Simulation summary

HSE03 predicts that rutile (titanium(IV) oxide) (under +4.5% shear between [001] and [100]) has a calculated band gap of 3.1 eV. When unstrained TiO2 (rutile, P42/mnm) is measured, the band gap is 3.05 eV (crystalline).
DFT-PBEsol predicts that TiRuIrAl (space group P4mm) (under uniaxial strain of +2% in the [110] direction, other dimensions fixed) (remark: without LO-TO splitting) has a top optical phonon of 401 cm-1.
PET-OMAD-S+D3(BJ) (machine-learned potential) gives AgSbCl4 (space group C2/m) a volume of 25 Å³/atom.
GW (G0W0@PBEsol) predicts that Sc3InO6 (space group R3) has a calculated smallest direct gap of 5.276 eV.
PET-OMat-S+D3(BJ) (machine-learned potential) predicts that elemental sulfur (S) (space group P3121) (biaxial ε_∥ = +0.8%, (11-20) plane) (remark: without LO-TO splitting) has a top optical phonon of 454 cm-1. Measurements on unstrained S (Fddd) find a highest zone-centre phonon of 477 cm⁻¹ (the highest of the modes with A_g symmetry, below 20 K, by vibrational spectroscopy).
DFT (r2SCAN) predicts that Cu3Al2S6 (space group R3) has a density of 3.428 g/cm³, a mean distance to the nearest neighbour of 2.228 Å, a lattice constant a of 6.349 Å, a lattice constant c of 18.19 Å and a mean distance from the Cu site to its 4 nearest neighbours of 2.257 Å.
PBE+U gives LiBa2Fe3O6 (space group Fmmm) a calculated gap between filled and empty bands at the mesh's k-points, which can be wider than the band gap (0 if under 0.1 eV) of 1.20 eV.
DFT-PBEsol predicts that Zn2STe (space group P3m1) ((11-20) biaxial strain, ε_∥ = -2.25%, ε_⊥ = 0) has an energy relative to the unstrained cell of 11.84 meV/atom and a mean in-plane stress, positive in tension of -3.553 GPa.
WC predicts that double perovskite Ba2CdOsO6 has a density of states within about 0.2 eV of the Fermi level of 0.503 states/eV per atom, a spin polarisation near the Fermi level of 95.51 % and a largest spin moment on one atom of 1.033 μB.
DFT-PBEsol gives NiHg (space group Pm-3m) a volume of 15 Å³/atom. In experiments on NiHg (P4/mmm), the volume is 13.99 Å³/atom (diffraction).
DFT-PBEsol gives BaAlSi (space group P-6m2) a volume of 27 Å³/atom.
rSCAN gives SrSnSe3 (space group P63/mmc) (fixed SrSnS3 cell) a density of states within about 0.2 eV of the Fermi level of 0.376 states/eV per atom.